La5Cu2Bi (I4/mcm), Ba substituting for La (12-fold site), 1 in 20 | r2SCAN | unit-cell edge length a: 8.509 angstrom | unit-cell edge length c: 13.50 angstrom | ⟨d⟩ from the doped site to its 12 NNs: 3.690 angstrom | relative change in volume per atom: 1.715 %
V6AlSn (Pm-3), Cd_{Al} defect, 1 in 4 | r2SCAN | unit-cell edge length a: 4.881 angstrom | ⟨d⟩ from the doped site to its 12 NNs: 2.822 angstrom | relative change in volume per atom: 1.265 %
Sc4IrZn3 (P4/mmm) | r2SCAN | unit-cell edge length a: 4.648 angstrom | unit-cell edge length c: 6.617 angstrom
YCoC (P42/mmc) | r2SCAN | unit-cell edge length a: 3.634 angstrom | unit-cell edge length c: 6.911 angstrom [measured: a = 3.65 Å (X-ray powder diffraction)]
SrScAgTe3 (P21/m), Cu_{Ag} defect, 1 in 4 | r2SCAN | unit-cell edge length a: 8.700 angstrom | cell parameter along the b axis: 4.314 angstrom | unit-cell edge length c: 9.838 angstrom | ⟨d⟩ from the doped site to its 6 NNs: 2.761 angstrom | relative change in volume per atom: -0.673 %
Al (aluminium) (I4/mmm), Ru_{Al} defect, 3.12% Ru | r2SCAN | unit-cell edge length a: 2.813 angstrom | unit-cell edge length c: 3.964 angstrom | ⟨d⟩ from the doped site to its 12 NNs: 2.748 angstrom | relative change in volume per atom: -1.423 %
InGa3Se3S (R3m) | r2SCAN+D3(BJ) | unit-cell edge length a: 3.774 angstrom | unit-cell edge length c: 48.57 angstrom
TiSi4TaC6 (P3m1), P_{Si} defect (site 1 of 4), 1 in 16 | r2SCAN | unit-cell edge length a: 3.149 angstrom | unit-cell edge length c: 15.93 angstrom | ⟨d⟩ from the doped site to its 4 NNs: 1.857 angstrom | relative change in volume per atom: -0.303 %